compound & symmetry & system & experiment & theory & remark & result \\
\hline
Na₃MnH₆ & #148 & -2.4% equibiaxial strain in (112̄0) & - & CHGNet 0.3.0 (machine-learned potential) & - & minimum optical phonon frequency ω$_{min}$ at the Γ point (imaginary modes negative) 77.60 cm-1 \\
CsAcS$_2$ & P6$_3$/mmc & - & - & DFT-LDA & - & mean atomic volume 32.6 Å³/atom \\
NaH$_2$N & P$\bar{4}$2$_1$m & - & NaH2N (Fddd): highest zone-centre phonon = 3261 cm⁻¹ (powder, 295 K, Raman spectroscopy) & r2SCAN+D3(BJ) & without LO-TO splitting & top zone-centre optical mode 3391 cm-1 \\
MgO & R$\bar{3}$m & - & MgO (Fm-3m): volume = 9.35 Å³/atom (300 K, diffraction) & BLYP & - & mean atomic volume 9.8 Å³/atom \\
Mn2RuC6P6 & P-31m & - & - & HSE & not the ground state & formation enthalpy 0.99 eV atom⁻¹ \\
Hf$_2$As$_3$S & P4mm & - & - & revTPSS & - & mean atomic volume 18.1 Å³/atom \\
Sn$_2$SSe$_3$ & P$\bar{1}$ & - & - & MS1 & - & calculated E$_g$ 0.76 eV \\
Ti3NbMoSi3 & P4mm & - & - & optB86b-vdW & doubtful: it includes the strain energy of another functional's geometry & formation enthalpy -0.35 eV atom⁻¹ \\
Mg3RhAg2 & P4/mmm & - & - & HSE03 & - & calculated E$_g$ 0.00 eV \\
IrPd7 & Fm-3m & - & - & PET-MAD-S 1.6 (machine-learned potential) & - & formation enthalpy 0.06 eV atom⁻¹ \\
Ba3BPO3 & P63/mmc & - & volume = 22.13 Å³/atom (diffraction) & DFT-LDA & - & mean atomic volume 21.1 Å³/atom \\
ZnHfO3 & Amm2 & - & - & r²SCAN & - & mean atomic volume 16.8 Å³/atom \\
MgHg$_4$SeTe$_4$ & Imm2 & P = 4 GPa & - & r²SCAN & - & maximum distance from Hg to its first-shell neighbors 2.772 Å; relative volume change -7.749 % \\
CuBS$_2$ & I$\bar{4}$2d & biaxial ε$_∥$ = +2.25%, (100) plane & - & GGA-PBEsol & - & minimum optical phonon frequency ω$_{min}$ at the Γ point (imaginary modes negative) 101.0 cm-1; orientationally averaged electronic relative permittivity ε$_r$,∞ 8.693; orientationally averaged refractive index in the long-wavelength limit 2.948 \\
Pb7Sn3 & C2/m & - & - & PET-OMat-S (machine-learned potential) & - & formation enthalpy 0.01 eV atom⁻¹ \\
Ga5P2As2Sb & R3m & -0.5% biaxial strain in the (10-10) plane & - & HSE & - & calculated direct band gap 0.502 eV; E$_{strained}$ − E$_{unstrained}$ 0.576 meV/atom; direction-averaged in-plane stress σ$_{ip}$ (positive for tension) -0.808 GPa \\
IrAg$_2$Cu$_3$ & P2/m & - & - & r2SCAN+rVV10 & - & electronic density of states near the Fermi level (within about 0.2 eV) 0.560 states/eV per atom \\
NaTlSe$_2$ & P$\bar{6}$m2 & - & - & SCAN+rVV10 & - & calculated E$_g$ 0.00 eV \\
Sc$_6$Bi$_2$SbS$_3$ & C2/m & - & - & MS1 & - & formation enthalpy -1.32 eV atom⁻¹ \\
LaIrCuZn & R3m & - & - & PBEsol+SOC & - & electronic density of states near the Fermi level (within about 0.2 eV) 0.535 states/eV per atom \\
CsMg$_4$As$_3$ & P4/mmm & - & - & GGA-PBEsol & doubtful: two programs disagree under PBEsol & κ$_L$,c(300 K) 0.655 W/m-K \\
Tl2Ga2S3Te & P3m1 & at 1.5 GPa & - & HSE06+D3(BJ) & - & calculated direct band gap 0.727 eV \\
BeS & P4$_2$/mnm & - & - & HSE & - & mean atomic volume 15.0 Å³/atom \\
RhPdO$_2$ & R$\bar{3}$m & - & - & GGA-PBEsol & - & minimum optical phonon frequency ω$_{min}$ at the Γ point (imaginary modes negative) 145.2 cm-1 \\
elpasolite K$_2$NaInF$_6$ & - & - & - & PBEsol+D3 & - & formation enthalpy -3.02 eV atom⁻¹ \\
CdInPSe & R3m & -4.5% [0001] uniaxial strain & - & r²SCAN & - & average Poisson strain 1.287 % \\
Lu$_2$Ni$_2$Al & Immm & - & - & r²SCAN & - & mean atomic volume 17.5 Å³/atom \\
SnReS3Se & P3m1 & - & - & PET-OMat-S (machine-learned potential) & doubtful: it includes the strain energy of another functional's geometry & formation enthalpy -0.11 eV atom⁻¹ \\
CdHg$_3$TeSe$_3$ & Cm & - & - & DFT-LDA & - & mean atomic volume 29.4 Å³/atom \\
Ga$_7$AlAs$_7$Bi & R3m & - & - & r²SCAN & without LO-TO splitting & top zone-centre optical mode 373 cm-1 \\
SnPbAuI$_7$ & P1 & - & - & GGA-PBEsol & - & bulk elastic modulus 14 GPa \\
TaNbAs$_4$ & Cm & +1.5% [001] uniaxial strain & - & r²SCAN & - & E$_{strained}$ − E$_{unstrained}$ 3.090 meV/atom; σ (uniaxial, tension positive) 3.589 GPa \\